Computed values

| crystal | space group | theory | V/N [Å³/atom] | measured |
|---|---|---|---|---|
| CaFeSi2O6 | C2/c | revPBE+D3 | 11.2 | volume 11.23 Å³/atom (100 K, diffraction) |
| monoclinic Mo4Y2O15 | No. 14 | DFT-PBEsol | 15.8 | volume 15.79 Å³/atom (293 K, diffraction) |
| orthorhombic ZnY2BaO5 | No. 62 | revPBE | 14.4 | volume 13.81 Å³/atom (diffraction) |
| B1 YN | - | r2SCAN+D4 | 14.6 | volume 14.65 Å³/atom (diffraction) |
| Cr3Si-type AlNb3 | - | DFT (LDA) | 16.6 | - |
| cubic SnCsCl3 | - | optB88-vdW | 34.4 | volume 33.35 Å³/atom (diffraction) |
| sulvanite VCu3S4 | - | vdW-DF-cx | 18.9 | volume 19.59 Å³/atom (diffraction) |
| α-NiS | - | MS2 | 14.0 | volume 13.71 Å³/atom (300 K, diffraction) |
| rock-salt CoO | Fm-3m | DFT-r2SCAN | 9.5 | volume 9.65 Å³/atom (diffraction) |
| hexagonal Ga2Y | No. 191 | PET-MAD (a learned potential that was trained on r2SCAN), at its own relaxed structure and not DFT's | 20.7 | volume 21.05 Å³/atom (diffraction) |
| Tl2BiP2S7 | C2/c | DFT-PBE | 28.3 | volume 25.30 Å³/atom (175 K, diffraction) |
| cubic SiI4 | No. 205 | MS2 | 49.0 | volume 42.98 Å³/atom (diffraction) |